First-principles data

Formula; Space group; System; Theory; Remark; Result; experiment
Ti2FeF9; P-3m1; -; CHGNet 0.3.0 (machine-learned potential); without LO-TO splitting; maximum zone-center phonon frequency (no LO-TO splitting) 628 cm⁻¹; -
Hf3Sn2; P4/mbm; -; HSE06 hybrid DFT; -; computed band gap E_g 0.00 eV; -
hexagonal Ta₂N; P3̄1m; (0001)-plane biaxial strain: -0.75%; DFT-LDA; -; "density of states within about 0.2 eV of the Fermi energy 0.343 states/eV per atom; energy difference ΔE with respect to the unstrained lattice 2.160 meV per atom; average in-plane stress (tensile positive) -3.669 GPa"; -
MgGeO₃ ilmenite; -; ε_[0001] = +0.5%, uniaxial; r2SCAN meta-GGA; -; mean atomic volume 9.7 Å3/atom; unstrained MgGeO3 (R-3): volume = 9.67 Å³/atom (diffraction)